First-principles data

## monoclinic Ba4HfO8Sn (C2/m, monoclinic)
PBEsol results
calculated direct band gap: 3.621 eV

## wurtzite CuCl (P63mc)
PBE results
remark: without LO-TO splitting
top zone-centre optical mode: 247 1/cm
experimental value: CuCl (F-43m): highest zone-centre phonon 173 cm⁻¹ (single crystal, 80 K, Raman)